DFT results

compound; space group; system; functional; remark; volume per atom [Å³/atom]; experiment
La₂Pt₂Pd₂P₃; I4̄m2, tetragonal; -; PET-MAD-S 1.6 (machine-learned potential); -; 18.9; -
InAlSe₂; C2/c, monoclinic; -; SevenNet-l3i5 (machine-learned potential); doubtful: it relaxed to a cell whose proportions differ from the given one's by over 8%; 27.7; -
RuPd3; Pm-3m; -; TM; -; 14.4; -
Cd2InSbO6; R3; -; optPBE-vdW; -; 13.1; -
L12 USn₃; -; -; MACE-MPA-0 (machine-learned potential); not the ground state; 25.2; volume 24.49 Å³/atom (diffraction)
Sc5HfAg4; P4/mmm; -; PET-OMat-S (machine-learned potential); -; 20.9; -
C₁₂H₁₂N₂Te₂; P1̄, triclinic; +2.4% uniaxial deformation along [001]; r²SCAN+D3(BJ); -; 11.3; unstrained C12H12N2Te2 (P-1): volume 11.63 Å³/atom (93 K, diffraction)
NaNCO; R3m, rhombohedral; -; hybrid DFT (HSE06); -; 14.5; volume 13.93 Å³/atom (diffraction)
CrMo₂SiN₂; P4mm, tetragonal; -; DFT-PBEsol; -; 10.8; -
Ta3MoN2; P3m1; -3% biaxial strain in the (0001) plane; hybrid DFT (HSE06); -; 12.7; -
TaTi5Pt2; P-4m2; -; DFT-PBEsol; -; 15.7; -
GeO2; P21/c; -; DFT (LDA); -; 16.2; GeO2 (P42/mnm): volume 9.22 Å³/atom (diffraction)
Co2NiIr2Al5; P-1; -; DFT (r2SCAN); -; 12.3; -
Y2ScZn6Al6; Fmmm; +1.2% uniaxial strain along [001]; DFT (r2SCAN); -; 17.9; -
Ge2H12B2N2; P21/c; at 3 GPa; rVV10; -; 8.2; -
La2CoPt3Ge4; P-4m2; no spin; DFT-PBEsol; -; 18.5; -
LaCdPO; R3̄m, rhombohedral; -; SevenNet-0 (machine-learned potential); -; 20.6; -
Eu₂H₃Cl; P3̄m1, trigonal; -; SevenNet-l3i5 (machine-learned potential); -; 16.0; -
C₆H₂Cl₂O₄; P2₁/c, monoclinic; (001) plane strained biaxially by +1%; HSE06+D3; -; 12.8; unstrained C6H2Cl2O4 (P21/c): volume 12.31 Å³/atom (100 K, diffraction)
Mn₂Fe₃Co₃; R3̄m, rhombohedral; -; DFT-PBEsol; doubtful; 10.2; -
Hf₃CoO; Cmcm, orthorhombic; -; DFT (r2SCAN); -; 15.3; -
C10H10Br6IN2P; C2/m; at 3 GPa; r²SCAN+D4; -; 13.8; -
Pt₅Sn₂; P4/mmm, tetragonal; -1% uniaxial deformation along [110]; SG4; -; 17.2; -
Pb₄Zn₃Se₇; R3m, rhombohedral; pressure: 2 GPa; DFT-PBEsol; -; 23.0; -
Na₂AlNiO₄; P2/m, monoclinic; pressure: 2 GPa; DFT-PBEsol; not the ground state; 9.5; -
AgZnAlSe₃; Cm, monoclinic; Cm atomic arrangement with 71% mixed pairs; PET-OMAD-S (machine-learned potential); -; 23.5; -
hcp tungsten; -; -; DFT (r2SCAN); -; 16.3; W (Im-3m): volume 15.85 Å³/atom (298 K, diffraction)
CdInBiTe; R3m; -; SG4; -; 36.1; -
stannous oxide (SnO); Pca2₁, orthorhombic; +1.5% uniaxial deformation along [100]; r²SCAN+rVV10; -; 19.2; unstrained SnO (P4/nmm): volume 17.46 Å³/atom (diffraction)
ScInGe; Cmcm; -; DFT (r2SCAN); -; 20.8; -
C12H28NiP2Se4; P21/c; at 6 GPa; r²SCAN+rVV10; -; 8.2; C12H28NiP2Se4 (P21/c) at ambient pressure: volume 10.85 Å³/atom (100 K, diffraction)
Li₃NiH₆; C2/m, monoclinic; -; DFT-PBEsol; doubtful: it relaxed to a cell whose proportions differ from the given one's by over 8%; 7.8; -